At the PET-MAD-S 1.6+D3(BJ) (machine-learned potential) level, Hf3N4 (Pnma) shows an atomic volume of 11.9 Å³/atom. Measurements on Hf3N4 (I-43d) find a volume of 10.75 Å³/atom (diffraction). According to PET-OMat-S (machine-learned potential), Ga$_3$AlPAs$_3$ (Pmm2, No. 25) (uniaxial strain ∥ [010]: -0.75%) has a strain energy of 0.417 meV per atom and an applied uniaxial stress (σ > 0 for tension) of -0.796 GPa. At the Stillinger-Weber (force field) level, Cd$_4$Hg$_2$S$_4$TeSe (P1, No. 1) ((001) biaxial strain, ε = +1.5%) shows a min. optical phonon freq. at Γ (imag. as negative) of 63.10 cm-1. At the HSE06 level, ScGaAl$_2$N$_4$ (Cmmm, No. 65) (uniaxial strain ∥ [100]: +1.5%) (remark: without LO-TO splitting) shows a top zone-centre optical mode of 768 cm-1. According to PET-OMAD-S+D3(BJ) (machine-learned potential), Ba$_2$CaH$_6$ (Fm-3m, No. 225) has an aggregate compressional wave velocity V$_P$ of 3.756 km/s, an isotropic aggregate V$_S$ of 2.193 km/s and a Debye temperature Θ$_D$ from the average sound velocity of 290.0 K. According to DD-RSH-CAM, BaSrAsI (R3m) (-1.6% biaxial strain in the (11-20) plane) has a theoretical bandgap energy of 2.42 eV. According to r2SCAN, SrCuIn (C2/m, No. 12) (in the unit cell of SrAgIn) has an electron-phonon resistivity at 300 K of 62.8 μΩ cm. According to PBEsol, Cs$_5$AuO$_2$Te (P4/mmm, No. 123) (remark: doubtful) has an electron effective mass m* of 0.57 m₀. At the MACE-MPA-0 (machine-learned potential) level, Zr3Cu2 (I4/mmm) (at 4 GPa) shows an atomic volume of 17.9 Å³/atom. At the MACE-MPA-0+D3(BJ) (machine-learned potential) level, AuAlS$_2$ (Pccm, No. 49) (remark: without LO-TO splitting) shows a top zone-centre optical mode of 484 cm-1. At the r2SCAN0 level, Cd$_2$Sn$_3$O$_8$ (C2/m, No. 12) (under an applied pressure of 6 GPa) shows an atomic volume of 12.7 Å³/atom. According to HSE03, Pb$_3$ZnSe$_2$Te$_2$ (R-3m, No. 166) has an electron effective mass m* of 0.15 m₀.